Computed values

Crystal; Space group; Method; Compression modulus [GPa]; experiment
geikielite (MgTiO3); R-3; r2SCAN; 179; bulk modulus 161 GPa (single crystal, high-pressure single-crystal X-ray diffraction)
hexagonal ZnCo3GdB; P6/mmm, #191; r2SCAN; 140; -
hexagonal Sr2Ge3O8; P63mc, #186; r2SCAN; 122; -
monoclinic W4Gd2O15; P21/c, #14; r2SCAN+U+rVV10; 48; -